1. Li8SrSi (lithium strontium silicide) in R-3m, element: Sr: PET-MAD, harmonic (on a structure that the potential relaxed and DFT didn't) lowest Γ-point optical phonon frequency from a machine-learned potential (negative if imaginary) 20 cm-1, ML-potential frequency of the top Gamma-point phonon excluding the LO shift 436 cm-1, minimum phonon frequency over cell-doubling q-points with a machine-learned interatomic potential (negative values denote imaginary frequencies) 14 cm-1, imaginary soft-mode frequency from an ML potential (most negative value, 0 if none) 0 cm-1, MLIP maximum phonon frequency 460 cm-1, MLIP-predicted mean phonon wavenumber 239 cm-1
2. Ca3Y6Cu5Si5 (calcium yttrium copper silicide) in P-6m2, element: Ca: a learned potential, harmonic, on a structure that the potential relaxed and DFT didn't lowest Γ-point optical phonon frequency from a machine-learned potential (negative if imaginary) 30 cm-1, ML-potential frequency of the top Gamma-point phonon excluding the LO shift 344 cm-1, minimum phonon frequency over cell-doubling q-points with a machine-learned interatomic potential (negative values denote imaginary frequencies) 8 cm-1, imaginary soft-mode frequency from an ML potential (most negative value, 0 if none) 0 cm-1, MLIP maximum phonon frequency 372 cm-1, MLIP-predicted mean phonon wavenumber 173 cm-1
3. RbLa2CuTeSe3 in Cmcm, element: Cu: a learned potential, harmonic, on a structure that the potential relaxed and DFT didn't lowest Γ-point optical phonon frequency from a machine-learned potential (negative if imaginary) 31 cm-1, ML-potential frequency of the top Gamma-point phonon excluding the LO shift 210 cm-1, minimum phonon frequency over cell-doubling q-points with a machine-learned interatomic potential (negative values denote imaginary frequencies) 20 cm-1, imaginary soft-mode frequency from an ML potential (most negative value, 0 if none) 0 cm-1, MLIP maximum phonon frequency 224 cm-1, MLIP-predicted mean phonon wavenumber 111 cm-1
4. GdFeH8 (gadolinium iron hydride) in Fm-3m, element: H: a learned potential, harmonic, on a structure that the potential relaxed and DFT didn't lowest Γ-point optical phonon frequency from a machine-learned potential (negative if imaginary) -546 cm-1, ML-potential frequency of the top Gamma-point phonon excluding the LO shift 1873 cm-1, minimum phonon frequency over cell-doubling q-points with a machine-learned interatomic potential (negative values denote imaginary frequencies) -477 cm-1, imaginary soft-mode frequency from an ML potential (most negative value, 0 if none) -546 cm-1, MLIP maximum phonon frequency 1901 cm-1
5. Na2Sn2O3 (sodium tin oxide) in P1, element: Na: a learned potential, harmonic, on a structure that the potential relaxed and DFT didn't lowest Γ-point optical phonon frequency from a machine-learned potential (negative if imaginary) 106 cm-1, ML-potential frequency of the top Gamma-point phonon excluding the LO shift 643 cm-1, minimum phonon frequency over cell-doubling q-points with a machine-learned interatomic potential (negative values denote imaginary frequencies) 27 cm-1, imaginary soft-mode frequency from an ML potential (most negative value, 0 if none) 0 cm-1, MLIP maximum phonon frequency 714 cm-1, MLIP-predicted mean phonon wavenumber 253 cm-1
6. In-Bi compound In3Bi2 in P-3m1: a learned potential, harmonic, on a structure that the potential relaxed and DFT didn't lowest Γ-point optical phonon frequency from a machine-learned potential (negative if imaginary) 42 cm-1, ML-potential frequency of the top Gamma-point phonon excluding the LO shift 102 cm-1, minimum phonon frequency over cell-doubling q-points with a machine-learned interatomic potential (negative values denote imaginary frequencies) 16 cm-1, imaginary soft-mode frequency from an ML potential (most negative value, 0 if none) 0 cm-1, MLIP maximum phonon frequency 113 cm-1, MLIP-predicted mean phonon wavenumber 66 cm-1
7. KNa2B3O6 in C2, element: Na: a learned potential, harmonic, on a structure that the potential relaxed and DFT didn't lowest Γ-point optical phonon frequency from a machine-learned potential (negative if imaginary) -53 cm-1, ML-potential frequency of the top Gamma-point phonon excluding the LO shift 1589 cm-1, minimum phonon frequency over cell-doubling q-points with a machine-learned interatomic potential (negative values denote imaginary frequencies) 12 cm-1, imaginary soft-mode frequency from an ML potential (most negative value, 0 if none) -53 cm-1, MLIP maximum phonon frequency 1589 cm-1
8. Cs2NaBiF6 (cesium sodium bismuth fluoride) in Fm-3m: a learned potential, harmonic, on a structure that the potential relaxed and DFT didn't lowest Γ-point optical phonon frequency from a machine-learned potential (negative if imaginary) 58 cm-1, ML-potential frequency of the top Gamma-point phonon excluding the LO shift 470 cm-1, minimum phonon frequency over cell-doubling q-points with a machine-learned interatomic potential (negative values denote imaginary frequencies) 42 cm-1, imaginary soft-mode frequency from an ML potential (most negative value, 0 if none) 0 cm-1, MLIP maximum phonon frequency 470 cm-1, MLIP-predicted mean phonon wavenumber 160 cm-1
9. Ba3SnO (barium tin oxide) in P6_3/mmc, element: Ba: PET-OMAD, harmonic, on a structure that the potential relaxed and DFT didn't lowest Γ-point optical phonon frequency from a machine-learned potential (negative if imaginary) -26 cm-1, ML-potential frequency of the top Gamma-point phonon excluding the LO shift 337 cm-1, minimum phonon frequency over cell-doubling q-points with a machine-learned interatomic potential (negative values denote imaginary frequencies) 15 cm-1, imaginary soft-mode frequency from an ML potential (most negative value, 0 if none) -26 cm-1, MLIP maximum phonon frequency 340 cm-1
10. Ta6Sn2B (tantalum tin boride) in P-62m, element: Sn: a learned potential, harmonic, on a structure that the potential relaxed and DFT didn't lowest Γ-point optical phonon frequency from a machine-learned potential (negative if imaginary) 75 cm-1, ML-potential frequency of the top Gamma-point phonon excluding the LO shift 594 cm-1, minimum phonon frequency over cell-doubling q-points with a machine-learned interatomic potential (negative values denote imaginary frequencies) 43 cm-1, imaginary soft-mode frequency from an ML potential (most negative value, 0 if none) 0 cm-1, MLIP maximum phonon frequency 622 cm-1, MLIP-predicted mean phonon wavenumber 182 cm-1
11. Sr2Y5As4 (strontium yttrium arsenide) in P-3m1, element: Sr: a learned potential, harmonic, on a structure that the potential relaxed and DFT didn't lowest Γ-point optical phonon frequency from a machine-learned potential (negative if imaginary) 22 cm-1, ML-potential frequency of the top Gamma-point phonon excluding the LO shift 218 cm-1, minimum phonon frequency over cell-doubling q-points with a machine-learned interatomic potential (negative values denote imaginary frequencies) 8 cm-1, imaginary soft-mode frequency from an ML potential (most negative value, 0 if none) 0 cm-1, MLIP maximum phonon frequency 218 cm-1, MLIP-predicted mean phonon wavenumber 138 cm-1
12. Ta3Ir3Sb4 in I-43d, element: Sb: a learned potential, harmonic, on a structure that the potential relaxed and DFT didn't lowest Γ-point optical phonon frequency from a machine-learned potential (negative if imaginary) 58 cm-1, ML-potential frequency of the top Gamma-point phonon excluding the LO shift 256 cm-1, minimum phonon frequency over cell-doubling q-points with a machine-learned interatomic potential (negative values denote imaginary frequencies) 41 cm-1, imaginary soft-mode frequency from an ML potential (most negative value, 0 if none) 0 cm-1, MLIP maximum phonon frequency 256 cm-1, MLIP-predicted mean phonon wavenumber 134 cm-1
13. Re3SnAs6 (rhenium tin arsenide) in Fmm2, element: Sn: a learned potential, harmonic, on a structure that the potential relaxed and DFT didn't lowest Γ-point optical phonon frequency from a machine-learned potential (negative if imaginary) 83 cm-1, ML-potential frequency of the top Gamma-point phonon excluding the LO shift 278 cm-1, minimum phonon frequency over cell-doubling q-points with a machine-learned interatomic potential (negative values denote imaginary frequencies) 72 cm-1, imaginary soft-mode frequency from an ML potential (most negative value, 0 if none) 0 cm-1, MLIP maximum phonon frequency 286 cm-1, MLIP-predicted mean phonon wavenumber 190 cm-1
14. HgTe2O5 in P2_1: a learned potential, harmonic, on a structure that the potential relaxed and DFT didn't lowest Γ-point optical phonon frequency from a machine-learned potential (negative if imaginary) 40 cm-1, ML-potential frequency of the top Gamma-point phonon excluding the LO shift 790 cm-1, minimum phonon frequency over cell-doubling q-points with a machine-learned interatomic potential (negative values denote imaginary frequencies) 24 cm-1, imaginary soft-mode frequency from an ML potential (most negative value, 0 if none) 0 cm-1, MLIP maximum phonon frequency 833 cm-1, MLIP-predicted mean phonon wavenumber 308 cm-1
15. KBa2Si2Cl in Cmmm: PET-MAD, harmonic (on a structure that the potential relaxed and DFT didn't) lowest Γ-point optical phonon frequency from a machine-learned potential (negative if imaginary) 28 cm-1, ML-potential frequency of the top Gamma-point phonon excluding the LO shift 306 cm-1, minimum phonon frequency over cell-doubling q-points with a machine-learned interatomic potential (negative values denote imaginary frequencies) -14 cm-1, imaginary soft-mode frequency from an ML potential (most negative value, 0 if none) -14 cm-1, MLIP maximum phonon frequency 315 cm-1
16. BaTi3Sb5 (barium titanium antimonide) in P6/mmm, element: Ba: a learned potential, harmonic, on a structure that the potential relaxed and DFT didn't lowest Γ-point optical phonon frequency from a machine-learned potential (negative if imaginary) 32 cm-1, ML-potential frequency of the top Gamma-point phonon excluding the LO shift 304 cm-1, minimum phonon frequency over cell-doubling q-points with a machine-learned interatomic potential (negative values denote imaginary frequencies) -19 cm-1, imaginary soft-mode frequency from an ML potential (most negative value, 0 if none) -22 cm-1, MLIP maximum phonon frequency 304 cm-1
17. Sr2TlN in R-3m, element: Tl: a learned potential, harmonic, on a structure that the potential relaxed and DFT didn't lowest Γ-point optical phonon frequency from a machine-learned potential (negative if imaginary) 33 cm-1, ML-potential frequency of the top Gamma-point phonon excluding the LO shift 406 cm-1, minimum phonon frequency over cell-doubling q-points with a machine-learned interatomic potential (negative values denote imaginary frequencies) -26 cm-1, imaginary soft-mode frequency from an ML potential (most negative value, 0 if none) -32 cm-1, MLIP maximum phonon frequency 435 cm-1
18. La2Ge2Br in I4_1/amd: PET-MAD, harmonic (on a structure that the potential relaxed and DFT didn't) lowest Γ-point optical phonon frequency from a machine-learned potential (negative if imaginary) 23 cm-1, ML-potential frequency of the top Gamma-point phonon excluding the LO shift 172 cm-1, minimum phonon frequency over cell-doubling q-points with a machine-learned interatomic potential (negative values denote imaginary frequencies) 15 cm-1, imaginary soft-mode frequency from an ML potential (most negative value, 0 if none) 0 cm-1, MLIP maximum phonon frequency 187 cm-1, MLIP-predicted mean phonon wavenumber 112 cm-1
19. Sr-Mg-Sn compound SrMg2Sn2 in I4/mmm, element: Sr: a learned potential, harmonic, on a structure that the potential relaxed and DFT didn't lowest Γ-point optical phonon frequency from a machine-learned potential (negative if imaginary) 42 cm-1, ML-potential frequency of the top Gamma-point phonon excluding the LO shift 248 cm-1, minimum phonon frequency over cell-doubling q-points with a machine-learned interatomic potential (negative values denote imaginary frequencies) 34 cm-1, imaginary soft-mode frequency from an ML potential (most negative value, 0 if none) 0 cm-1, MLIP maximum phonon frequency 252 cm-1, MLIP-predicted mean phonon wavenumber 137 cm-1
20. SrIrB (strontium iridium boride) in P2_13: a learned potential, harmonic, on a structure that the potential relaxed and DFT didn't lowest Γ-point optical phonon frequency from a machine-learned potential (negative if imaginary) -100 cm-1, ML-potential frequency of the top Gamma-point phonon excluding the LO shift 479 cm-1, minimum phonon frequency over cell-doubling q-points with a machine-learned interatomic potential (negative values denote imaginary frequencies) -115 cm-1, imaginary soft-mode frequency from an ML potential (most negative value, 0 if none) -115 cm-1, MLIP maximum phonon frequency 485 cm-1
21. SrCd4Sn4 in P4/mmm, element: Sr: a learned potential, harmonic, on a structure that the potential relaxed and DFT didn't lowest Γ-point optical phonon frequency from a machine-learned potential (negative if imaginary) -19 cm-1, ML-potential frequency of the top Gamma-point phonon excluding the LO shift 149 cm-1, minimum phonon frequency over cell-doubling q-points with a machine-learned interatomic potential (negative values denote imaginary frequencies) -14 cm-1, imaginary soft-mode frequency from an ML potential (most negative value, 0 if none) -19 cm-1, MLIP maximum phonon frequency 171 cm-1
22. LaTc2Ga2C (lanthanum technetium gallium carbide) in P4/mmm, at: A: a learned potential, harmonic, on a structure that the potential relaxed and DFT didn't lowest Γ-point optical phonon frequency from a machine-learned potential (negative if imaginary) 127 cm-1, ML-potential frequency of the top Gamma-point phonon excluding the LO shift 498 cm-1, minimum phonon frequency over cell-doubling q-points with a machine-learned interatomic potential (negative values denote imaginary frequencies) -99 cm-1, imaginary soft-mode frequency from an ML potential (most negative value, 0 if none) -99 cm-1, MLIP maximum phonon frequency 704 cm-1, minimum A-point phonon frequency (MLIP, imaginary modes given as negative) -99 cm-1
23. B1 cadmium(II) telluride, element: Te: PET-MAD, harmonic (on a structure that the potential relaxed and DFT didn't) lowest Γ-point optical phonon frequency from a machine-learned potential (negative if imaginary) 65 cm-1, ML-potential frequency of the top Gamma-point phonon excluding the LO shift 65 cm-1, minimum phonon frequency over cell-doubling q-points with a machine-learned interatomic potential (negative values denote imaginary frequencies) 27 cm-1, imaginary soft-mode frequency from an ML potential (most negative value, 0 if none) 0 cm-1, MLIP maximum phonon frequency 125 cm-1, MLIP-predicted mean phonon wavenumber 75 cm-1; vs experiment: CdTe (F-43m): highest zone-centre phonon 141 cm⁻¹ (Raman scattering)
24. CsAgO (cesium silver oxide) in Cmcm, element: Cs: PET-MAD, harmonic (on a structure that the potential relaxed and DFT didn't) lowest Γ-point optical phonon frequency from a machine-learned potential (negative if imaginary) 31 cm-1, ML-potential frequency of the top Gamma-point phonon excluding the LO shift 514 cm-1, minimum phonon frequency over cell-doubling q-points with a machine-learned interatomic potential (negative values denote imaginary frequencies) 8 cm-1, imaginary soft-mode frequency from an ML potential (most negative value, 0 if none) 0 cm-1, MLIP maximum phonon frequency 537 cm-1, MLIP-predicted mean phonon wavenumber 172 cm-1